Calculated properties

When InGa<sub>5</sub>P<sub>3</sub>As<sub>3</sub> in #156 (at 1.5 GPa) is calculated with r2SCAN, the cell volume per atom is 22.1 Å^3/atom. We ran r2SCAN on SnSi<sub>5</sub>C<sub>6</sub> in #156 and found that its electron band mass is 0.45 m0. We ran RPBE on NiTi2 in Fm-3m and found that its cell volume per atom is 17.1 Å^3/atom. Experiment gives NiTi2 (Fd-3m) a volume of 14.94 Å³/atom (diffraction). We ran MACE-MPA-0 (machine-learned potential) on CdZn<sub>3</sub>Se<sub>4</sub> in #215 (+0.8% biaxial strain in the (001) plane) and found that its E<sub>strained</sub> − E<sub>unstrained</sub> is 0.540 meV/atom and its average in-plane stress (tensile positive) is 0.423 GPa. We ran r2SCAN+rVV10 on ScBN<sub>2</sub> in #156 and found that its D<sub>calc</sub> is 3.338 g/cm^3, its average nearest-neighbour interatomic distance is 1.774 Å, its lattice parameter a is 2.827 Å, its lattice constant c is 6.021 Å and its average of the 3 shortest interatomic distances from the Sc site is 1.910 Å. When RuFeTe4 in P2/m (+1% strain applied along the [010] axis) is calculated with LDA, the E<sub>strained</sub> − E<sub>unstrained</sub> is 1.149 meV/atom and the stress along the uniaxial loading direction (positive for tension) is 1.742 GPa. We ran MACE-MPA-0 (machine-learned potential) on Ni<sub>2</sub>AgIn in #187 (remark: without LO-TO splitting) and found that its top zone-centre optical mode is 246 cm⁻¹. We ran r2SCAN on K<sub>2</sub>In<sub>2</sub>IClBr<sub>2</sub> in #99 and found that its electron band mass is 0.78 m0. When TiWO5 in Pmc21 (+1% biaxial strain in the (001) plane) is calculated with PBE, the longest center-to-vertex distance in the W coordination polyhedron is 1.945 Å and the ε<sub>⊥</sub> (normal to the (001) plane) is -0.450 %. When CsCl-type YAu is calculated with PBEsol, the lattice parameter a is 3.550 Å, the D<sub>calc</sub> is 10.61 g/cm^3 and the average nearest-neighbour interatomic distance is 3.074 Å. When it is measured, a = 3.559 Å (CsCl type, 298 K). We ran LDA on In<sub>2</sub>GaAl<sub>2</sub>N<sub>5</sub> in #8 (remark: doubtful) and found that its directionally averaged hole effective mass (harmonic mean) is 0.428 m0. We ran PBE on Ba<sub>2</sub>ZrTiO<sub>6</sub> in #99 and found that its ΔE relative to P4/mmm is -0.02 meV/atom. When Cu2AuSb in F-43m is calculated with PBEsol, the heat of formation is 0.20 eV atom⁻¹. We ran PBE on luzonite-type InGa<sub>3</sub>P<sub>4</sub> and found that its heat of formation is -0.36 eV atom⁻¹. We ran LAK on GeSiCSn in #25 and found that its D(E) averaged from about 0.2 eV below to about 0.2 eV above E<sub>F</sub> is 0.254 states/eV per atom and its mean Fermi velocity ⟨v<sub>F</sub>⟩ is 8.719 10⁵ m/s. When Hf<sub>2</sub>ZrTiO<sub>8</sub> in #21 is calculated with LDA, the calculated band gap is 2.91 eV.